| crystal | symmetry | system | expt. | theory | remark | result |
|---|---|---|---|---|---|---|
| C2GeSi5 | No. 25 | biaxially strained by +1% in the (001) plane | - | DFT-PBE | - | volume 15.4 Å³/atom |
| Al2NP | P3m1 | +2.4% biaxial strain in the (10-10) plane | - | PBE+D3(BJ) | - | volume 15.3 Å³/atom |
| NbRu2Al | Fm-3m | - | - | DFT-PBE | - | density of states within about 0.2 eV of the Fermi level 0.072 states/eV per atom; shear modulus (Hill average) 118.8 GPa; Young's modulus (Hill average) 304.5 GPa; elastic constant C11 402.6 GPa; elastic constant C12 146.5 GPa; elastic constant C44 113.1 GPa |
| I2NaTl | No. 123 | in the TlInI2 lattice | - | DFT-PBEsol | - | computed band gap 1.90 eV |
| Na3V6N11 | P4bm | +1.2% biaxial strain in the (100) plane | - | DFT-r2SCAN | - | mean electron effective mass 1.63 m_e |
| O6PbSr2Ti | No. 123 | - | - | DFT-PBEsol | doubtful | hole mass (harmonic mean over directions) 0.528 m_e |
| InS3Sb | - | freestanding sheet, in the BiSbS3 lattice | - | DFT-HSE06 | - | computed smallest direct gap 1.914 eV |
| AgAu2InSn | No. 156 | under 4 GPa | - | DFT-PBE | - | change in volume -5.147 % |
| O4TaY | No. 65 | - | - | DFT-PBE | - | bulk modulus 172 GPa |
| CSi7 | Cm | +1.5% biaxial strain in the (001) plane | - | Tersoff (force field) | - | energy relative to the unstrained cell 4.271 meV/atom; mean in-plane stress, positive in tension 2.648 GPa |
| PbTi2SnO6 | Fm-3m | - | - | PBE+U | doubtful | mean electron effective mass 0.78 m_e |
| NiRu4Si10 | No. 87 | - | - | MACE-MPA-0 (machine-learned potential) | - | volume 14.3 Å³/atom |
| HfSi2Ti | No. 65 | - | - | DFT (LDA) | - | density of states within about 0.2 eV of the Fermi level 0.528 states/eV per atom |
| HfKLaO6Ti | No. 216 | under 8 GPa | - | HSE03 | - | computed smallest direct gap 3.688 eV |
| CuPb2Zr | No. 129 | biaxially strained by +1.2% in the (001) plane | - | DFT-PBEsol | - | strain normal to the (001) plane -1.121 % |
| CdMnTe2 | No. 156 | under 1.5 GPa | - | PET-OMat-S (machine-learned potential) | - | volume 32.8 Å³/atom |
| GeN8Si4Sn | No. 1 | -1.2% [100] uniaxial strain | - | GFN1-xTB (tight binding) | - | energy relative to the unstrained cell 1.157 meV/atom; uniaxial stress, positive in tension -2.798 GPa |
| B2 CdTm | - | - | - | DFT-PBEsol | - | density of states within about 0.2 eV of the Fermi level 4.160 states/eV per atom; mean Fermi velocity 0.885 10⁵ m/s; spin polarisation near the Fermi level -85.97 %; largest spin moment on one atom 1.288 μB |
| STeTi | - | freestanding sheet, biaxial strain ε∥ = +1% | - | PBE+SOC | - | work function 5.02 eV |
| B2MgSe6Sr2 | No. 12 | - | - | SevenNet-l3i5 (machine-learned potential) | - | bulk modulus 31 GPa |
| Ge2HfSi2Ti3 | No. 6 | under uniaxial strain of +2% in the [100] direction, other dimensions fixed | - | DFT-PBE | - | density of states within about 0.2 eV of the Fermi level 0.306 states/eV per atom; energy relative to the unstrained cell 5.364 meV/atom; uniaxial stress, positive in tension 5.087 GPa |
| Si4VW | No. 12 | - | - | DFT-PBEsol | - | volume 13.0 Å³/atom |
| I2Mn | No. 12 | +1.2% [010] uniaxial strain | - | rev-vdW-DF2 | - | volume 32.8 Å³/atom |
| Cu2ZnSnS4 | I-42m | - | Cu2ZnSnS4 (I-4): volume 20.02 Å³/atom (293 K, diffraction) | rev-vdW-DF2 | doubtful | volume 20.1 Å³/atom |